DFT results

compound & symmetry & method & volume [Å³ per atom] & lab value \\
\hline
triclinic As₁₈H₁₆S₂₂ & P1̄, triclinic & r²SCAN+rVV10 & 21.1 & - \\
monoclinic thallium tantalum fluoride (TlTaF₆) & P2/c, monoclinic & r²SCANh & 16.9 & - \\
Zn2SeS & Pna21 & DFT (r2SCAN) & 21.1 & - \\
NaAu2 & Fd-3m & r²SCAN-L & 20.7 & volume 20.16 Å³/atom (diffraction) \\
LiF & Pnma & DFT (r2SCAN) & 8.5 & LiF (Fm-3m): volume 8.17 Å³/atom (diffraction) \\
La2GaN2 & P21/m & DFT (r2SCAN) & 18.4 & - \\
ThBi2 & P4/nmm & r²SCAN+rVV10 & 31.8 & volume 31.27 Å³/atom (diffraction) \\
Ta3MoS8 & Pma2 & r²SCAN+rVV10 & 19.5 & - \\
monoclinic SiO₅S & C2/c, monoclinic & DFT (r2SCAN) & 10.1 & - \\
trigonal gallium aluminum selenide (GaAl₂Se₃) & P3̄, trigonal & r²SCAN+D4 & 25.1 & - \\
hexagonal Pd₃Au intermetallic & P6₃/mmc, hexagonal & DFT (r2SCAN) & 15.6 & - \\
tetragonal K₂MgO₄ & I4̄2d, tetragonal & DFT (r2SCAN) & 14.6 & - \\
rhombohedral titanium phosphide (Ti₂P₃) & R3̄m, rhombohedral & DFT (r2SCAN) & 16.8 & - \\
tetragonal ScSbO₄ & I4₁md, tetragonal & DFT (r2SCAN) & 11.8 & - \\
SrLaCu2Ge2N2 & P4mm & DFT (r2SCAN) & 16.7 & - \\
ScZr3Fe2Al6 & R3m & DFT (r2SCAN) & 17.0 & - \\